| compound | space group | case | method | remark | result | lab value |
|---|---|---|---|---|---|---|
| ZnAg2SiS4 | Pc | - | PBEsol | - | heat of formation -0.5 eV/atom | - |
| ordered Ga0.5Al0.5Te0.125Se0.875 | P3m1 | (0001)-plane biaxial strain: +1.5%, cell clamped out of plane | HSE06+D3(BJ) | - | theoretical minimum direct band gap 1.807 eV | - |
| ordered ZnGa0.5In0.5 | Pmma | with the lattice vectors of Zn2GaAl | PBEsol | - | theoretical bandgap energy 0.0 eV | - |
| CN6O | Pnma | at 2 GPa | rev-vdW-DF2 | - | E_onset (α = 10 μm⁻¹) 3.499 eV; reflectance R at λ = 589 nm 14.20 %; RI at 589 nm 2.209; optical extinction coefficient at a wavelength of 589 nm 0.000; RI at 193 nm 1.394; optical extinction coefficient at a wavelength of 193 nm 1.734 | - |
| Co2Ru3 | I4/mmm | uniaxial strain ε = +2.4% along [001] | r2SCAN-L | - | electronic DOS in a window of about ±0.2 eV centered on the Fermi energy 1.321 states/eV per atom; spin polarization near the Fermi level -7.55 %; largest atomic spin magnetic moment 1.494 Bohr magnetons | - |
| Sc2Ti2Ni7Pd5 | I-42m | +1.5% biaxial strain in the (001) plane | PBEsol | - | electronic DOS in a window of about ±0.4 eV centered on the Fermi energy 0.772 states/eV per atom; E_strained − E_unstrained 4.103 meV/atom; mean in-plane stress σ∥ (positive = tensile) 3.412 GPa | - |
| lead(II) titanate | R-3c | - | PBEsol | - | heat of formation -2.3 eV/atom | PbTiO3 (distorted CaTiO3 type, P4mm): formation enthalpy -286.5 kcal/mol (298 K) |
| AlCuMg2Se4 | I-42m | - | HSE06 | - | heat of formation -1.1 eV/atom | - |
| Sn2Pb2HgTe5 | R3m | - | SevenNet-0 (machine-learned potential) | without LO-TO splitting | highest Γ-point phonon frequency 136 cm-1 | - |
| ZnN6 | C2 | at 2 GPa | r²SCAN | doubtful | directional harmonic mean hole mass ⟨1/mh*⟩⁻¹ 1.716 m_0 | - |
| C9H5N | P-1 | at 4 GPa | r2SCAN+D3(BJ) | doubtful | directional harmonic mean hole mass ⟨1/mh*⟩⁻¹ 2.186 m_0 | - |
| AlAuCu2 | P4/mmm | with the lattice vectors of Pd2AuAl | AM05 | - | electronic DOS in a window of about ±0.2 eV centered on the Fermi energy 0.280 states/eV per atom; average Fermi velocity 8.888 10⁵ m/s | - |
| B2 ScRh | Pm-3m | - | LAK | - | reflectance R at λ = 589 nm 54.21 %; RI at 589 nm 1.589; optical extinction coefficient at a wavelength of 589 nm 2.679; RI at 193 nm 0.998; optical extinction coefficient at a wavelength of 193 nm 2.654 | - |
| GaNF | C2/m | - | TASK | - | electron effective mass 1.62 m_0 | - |
| Be3PbS4 | P-43m | - | r²SCAN | - | electron effective mass 0.65 m_0 | - |
| Pd2Co5Fe3 | P3m1 | - | PET-OMat-S (machine-learned potential) | - | mean atomic volume 12 Å³/atom | - |
| MgInSb | R3m | (0001)-plane biaxial strain: -3.6%, cell clamped out of plane | PBEsol | - | theoretical bandgap energy 0.0 eV | - |
| CuFeHf4P2 | Pm | - | HSE06 | doubtful: it includes the strain energy of another functional's geometry | heat of formation -0.7 eV/atom | - |
| Ca3SiO | Imma | -1.5% (010) biaxial strain | PBEsol | - | mean atomic volume 20 Å³/atom | unstrained Ca3SiO (Pnma): volume 20.98 Å³/atom (diffraction) |
| Sc4InSeS2 | P2/m | - | vdW-DF2 | - | heat of formation -1.4 eV/atom | - |
| TeSe | P63mc | - | PBEsol | - | heat of formation 0.4 eV/atom | - |
| ordered In0.6Al0.4P0.6As0.4 | R3m | -3.6% (0001) biaxial strain | PBEsol | - | mean atomic volume 23 Å³/atom | - |
| Co2Rh3 | Cmmm | - | BEEF-vdW | - | electronic DOS in a window of about ±0.2 eV centered on the Fermi energy 1.373 states/eV per atom; spin polarization near the Fermi level 1.72 %; largest atomic spin magnetic moment 1.900 Bohr magnetons | - |
| WPbCu6Se8 | F-43m | - | r²SCAN | - | mean atomic volume 23 Å³/atom | - |